triclinic ordered Si0.5Ge0.5 (space group P1, no. 1), C on the Ge site (C_Ge) (site 4 of 4), substitution level 1/16 by DFT-PBEsol → a 3.873 Å, lattice parameter b 6.702 Å, c lattice constant 6.712 Å, average bond length at the dopant site (4 nearest neighbors) 2.012 Å, relative change in volume per atom -4.215 %
trigonal Hf3S2Se3Te (space group P3m1, no. 156) by PBE+D3(BJ) → a 3.686 Å, c lattice constant 18.32 Å
trigonal ordered In0.25Ga0.75Te (space group P3m1, no. 156), Bi on the Te site (Bi_Te) (site 2 of 4), substitution level 1/16 by PBE+D3(BJ) → a 4.136 Å, c lattice constant 16.71 Å, average bond length at the dopant site (3 nearest neighbors) 2.887 Å, relative change in volume per atom -0.360 %
Cd2HgZnTe4 (space group P3m1), Sb substituting for Te (next to 3 Hg and 1 Zn), 1 in 16 by DFT (r2SCAN) → a 4.532 Å, c lattice constant 15.07 Å, average bond length at the dopant site (4 nearest neighbors) 2.695 Å, relative change in volume per atom -0.414 %
trigonal Cd3MgO8Zn4 (space group P3m1, no. 156), Ni on the Zn site (Ni_Zn) (site 2 of 2), with 25% nickel by DFT-PBEsol → a 6.715 Å, c lattice constant 5.454 Å, average bond length at the dopant site (4 nearest neighbors) 1.950 Å, relative change in volume per atom -0.626 %
MgTa2O6 (space group P42/mnm), Mo substituting for Ta, 1 in 8 by DFT-PBE → a 4.758 Å, c lattice constant 9.269 Å, average bond length at the dopant site (6 nearest neighbors) 1.991 Å, relative change in volume per atom -0.498 %
hexagonal CaCu5 (space group P6/mmm, no. 191), Ta on the Ca site (Ta_Ca), with 16.7% tantalum by DFT (r2SCAN) → a 4.991 Å, c lattice constant 4.022 Å, average bond length at the dopant site (18 nearest neighbors) 3.019 Å, relative change in volume per atom -2.325 %
C15 Ir2Y (space group Fd-3m, no. 227), Sc on the Y site (Sc_Y), substitution level 1/8 by DFT (r2SCAN) → a 7.528 Å, average bond length at the dopant site (16 nearest neighbors) 3.127 Å, relative change in volume per atom -0.818 %
monoclinic AlCl3 (space group C2/m, no. 12) by PBE+D3(BJ) → a 5.932 Å, lattice parameter b 10.27 Å, c lattice constant 6.166 Å, ρ 2.483 g/cm3, average nearest-neighbor distance 2.329 Å, β (conventional cell) 108.2 deg; vs experiment: a = 5.914, b = 10.234, c = 6.148 Å (diffraction structure refinement, on the paper's own axes), density = 2.44 g/cm³ (given as relative density)
MgZn2O3 (space group Cm) by DFT-PBE → a 11.93 Å, lattice parameter b 3.294 Å, c lattice constant 7.736 Å
hexagonal N3Ta2Zr (space group P-6m2, no. 187), Cl on the N site (Cl_N) (site 3 of 4), with 5.56% chlorine by DFT-PBEsol → a 2.980 Å, c lattice constant 17.74 Å, average bond length at the dopant site (6 nearest neighbors) 2.426 Å, relative change in volume per atom 2.308 %
perovskite BaZrS3 (space group Pnma), Cl substituting for S (4-fold site), 4.17% Cl by DFT-PBEsol → a 7.061 Å, lattice parameter b 9.954 Å, c lattice constant 6.929 Å, average bond length at the dopant site (2 nearest neighbors) 2.671 Å, relative change in volume per atom 0.039 %